Simulation summary

Formula; Symmetry; experiment; Method; Volume per atom [A^3/atom]
Y5Mg8Cu5; Pmma; -; DFT-r2SCAN; 21.6
tetragonal Ce₂CuIn₈; P4/mmm; -; DFT-r2SCAN; 24.7
monoclinic C₆H₄S₄; P2₁/c; volume = 13.96 Å³/atom (150 K, diffraction); r2SCAN+rVV10; 13.5
orthorhombic Pt₅Cu₂Sn; Pbam; -; DFT-r2SCAN; 15.0